DFT results

crystal	space group	system	functional	remark	result	lab value
BPH	P3m1	-	HSE06 hybrid DFT	-	calculated band gap 2.81 eV	-
Pb4O2(SO4)(OH)2	P-1	-	r2SCAN+rVV10	-	energy of formation -1.40 eV per atom	-
CuPd7O12	P2/m	(001) surface	r2SCAN meta-GGA	-	surface energy 0.86 J/m²	-
MnFe₄Te₄	Pmm2	-	r2SCAN meta-GGA	-	density 6.20 g/cm³; cohesive energy 3.57 eV/atom	-
Cd₃₂O₃₁F	Pm3̄m	NSP calculation	r2SCAN+rVV10	-	volume 13.0 Å³ per atom	-
Ni₂SnTe₂Se	P2₁	-	r2SCAN meta-GGA	-	density 7.80 g/cm³; energy above competing phases 65 meV/atom; cohesive energy 3.51 eV/atom; states at Fermi level 0.52 per eV per atom	-
Y₄As₂S₃	P3̄m1	-	r2SCAN+rVV10	-	shear modulus 22 GPa; Young's modulus 56 GPa	-
LiAlO2	Fd-3m	-	r2SCAN meta-GGA	-	hole self-trapping energy 0.85 eV; depth of the self-trapped hole's level 2.39 eV	-
In₉B₂₈N₃₇	P3	-	r2SCAN meta-GGA	-	density 3.70 g/cm³; energy above competing phases 68 meV/atom; cohesive energy 6.03 eV/atom	-
ordered ZnTe₀.₈S₀.₂	R3m	-	HSEsol	-	calculated band gap 1.39 eV	-
TlY2Pa3O12	P-3m1	(01-11) surface	r2SCAN meta-GGA	-	surface energy 1.07 J/m²	-
antiperovskite Sr₃PbO (110)	Pm3̄m	slab: large	RPBE	-	adsorption energy of N by RPBE 0.38 eV	-
Ni₁₉FeO₂₀	C2/m	-	r2SCAN+U	-	volume 9.2 Å³ per atom	-
LiGa₄As₃Se₂	I4̄m2	-	r2SCAN+rVV10	-	density 4.90 g/cm³; energy above competing phases 10 meV/atom; cohesive energy 3.50 eV/atom	-
Ta₂NbRe₂ (001)	I4/mmm	-	r2SCAN meta-GGA	-	work function 4.24 eV	-
Sb(N₃)₃	P1̄	-	HSE06 hybrid DFT	-	calculated band gap 3.27 eV	-
In3AlSb2As2	P2221	-	r2SCAN+rVV10	-	energy of formation -0.30 eV per atom	-
Cs₆Pb₅AuBr₁₈	P1̄	-	r2SCAN+rVV10	-	volume 38.0 Å³ per atom	-
CsAg2VSeS3	Pna21	-	r2SCAN+rVV10	another defect is cheaper	energy of the cheapest swap of two unlike atoms 1.45 eV	-
ordered Mg₀.₇₅Cd₀.₂₅Se (210)	P4̄3m	-	r2SCAN+rVV10	-	surface energy 0.83 J/m²	-
TlGd₄Al₃Ta₂O₁₆	Pc	-	r2SCAN+rVV10	-	volume 12.0 Å³ per atom	-
Zr₂Mo₂C₃ (311̄)	C2/m	-	r2SCAN meta-GGA	-	surface energy 1.89 J/m²	-
Rb₂ZnBeFeTe₄	C2/c	-	r2SCAN+rVV10	-	shear modulus 13 GPa; Young's modulus 34 GPa	-
Si₄B₂O₁₁	P1̄	-	HSE06 hybrid DFT	-	calculated band gap 7.13 eV	-
LiGaO₂	Pnma	-	r2SCAN+rVV10	-	calculated band gap 4.49 eV	LiGaO2 (Pna21): band gap 5.6 eV (powder, optical band gap)
Ca₂Sc₂O₅	P3̄m1	-	r2SCAN+rVV10	-	energy of formation -3.51 eV per atom	-
FeIrAl2	Fm-3m	-	r2SCAN meta-GGA	-	density 9.86 g/cm³; energy above competing phases 40 meV/atom; states at Fermi level 0.57 per eV per atom	-
ordered Mg₀.₂₅Zn₀.₇₅Te	P4̄3m	-	r2SCAN+rVV10	-	energy of formation -0.64 eV per atom	-
HgAl2S4	P-42c	-	an optimally tuned hybrid (PBE-based, with a spin-orbit correction)	-	calculated excess of the least direct gap over the band gap, by the optimally tuned hybrid 0.18 eV	-
RbCr₃O₅	P2₁/m	-	r2SCAN meta-GGA	-	bulk modulus 121 GPa	-
Ta₃SiB₄	P6̄m2	element: Si	r2SCAN meta-GGA	-	surface energy of the lowest termination of the easiest face 2.41 J/m²; work function of the lowest termination of the easiest face 5.25 eV; share of Si in the easiest face as seen from above 82 %	-
Ti₂NbB₄	Imm2	-	r2SCAN meta-GGA	-	density 5.54 g/cm³; energy above competing phases 0 meV/atom; cohesive energy 6.78 eV/atom; states at Fermi level 0.26 per eV per atom	-